Task: estimate the r2SCAN result for Zr₁₀AlSnSb₄ (space group C2, #5).
Answer: density of electronic states g(E) within roughly 0.4 eV on either side of the Fermi level 0.677 states/eV per atom

Task: estimate the HSE06 result for K replacing La (KLa) in LaRhSi₂ (space group C2/c, #15) (1/8 substitution).
Answer: density of electronic states g(E) within roughly 0.4 eV on either side of the Fermi level 0.389 states/eV per atom

Task: estimate the r²SCAN+rVV10 result for Cr replacing Ge (CrGe) in Y₅Ge₃ (space group P6₃/mcm, #193) (1/12 substitution).
Answer: density of electronic states g(E) within roughly 0.4 eV on either side of the Fermi level 0.592 states/eV per atom, DOS spin polarization near E_F -5.37 % and largest local spin magnetic moment μ_spin 3.949 μB

Task: estimate the LDA result for AlGa₃N₂PSb (space group Imm2, #44).
Answer: density of electronic states g(E) within roughly 0.4 eV on either side of the Fermi level 0.157 states/eV per atom

Q: What does MS0 give for Mg14CuAl (space group P-6m2)?
A: The density of electronic states g(E) within roughly 0.4 eV on either side of the Fermi level is 0.308 states/eV per atom.

Task: estimate the r2SCAN result for Ag substituting for Pt in ZrMnPt2 (space group I4/mmm) (1 in 16).
Answer: density of electronic states g(E) within roughly 0.4 eV on either side of the Fermi level 0.590 states/eV per atom, DOS spin polarization near E_F -34.14 %, total spin magnetic moment of the cell 32.65 μB and largest local spin magnetic moment μ_spin 4.103 μB

Task: estimate the r2SCAN result for V substituting for Sn (6-fold site) in Pt2Sn3 (space group P63/mmc) (5.56% V).
Answer: density of electronic states g(E) within roughly 0.4 eV on either side of the Fermi level 0.343 states/eV per atom, DOS spin polarization near E_F 10.97 %, total spin magnetic moment of the cell 2.38 μB and largest local spin magnetic moment μ_spin 2.545 μB

Q: What does SOGGA give for Rh₂Ge (space group Pnma, #62)?
A: The density of electronic states g(E) within roughly 0.4 eV on either side of the Fermi level is 0.723 states/eV per atom.

Task: estimate the HSE06 result for NaBa3Ta2O9 (space group P-3m1).
Answer: density of electronic states g(E) within roughly 0.4 eV on either side of the Fermi level 0.506 states/eV per atom

Q: What does rev-vdW-DF2 give for Heusler TaCo₂Al?
A: The density of electronic states g(E) within roughly 0.4 eV on either side of the Fermi level is 0.560 states/eV per atom, the DOS spin polarization near E_F is -2.51 % and the largest local spin magnetic moment μ_spin is 0.978 μB.
Measurements on TaCo2Al (Fm-3m) find an ordered moment of 0.75 μB (for Co).

Task: estimate the AM05 result for Co₂Al₅ (space group P6₃/mmc, #194).
Answer: density of electronic states g(E) within roughly 0.4 eV on either side of the Fermi level 0.287 states/eV per atom

Task: estimate the mBEEF result for CaPt₃B (space group P3̄1m, #162).
Answer: density of electronic states g(E) within roughly 0.4 eV on either side of the Fermi level 0.278 states/eV per atom